We ran PBEsol+D3(BJ) on tetragonal AuZn2Ge (gold zinc germanide) (P4/mmm) and found that its volume is 15 Å³ per atom.
As measured, BN (F-43m) has a volume of 5.91 Å³/atom (diffraction). We ran r2SCAN+rVV10 on orthorhombic BN (Fmm2) and found that its volume is 9 Å³ per atom.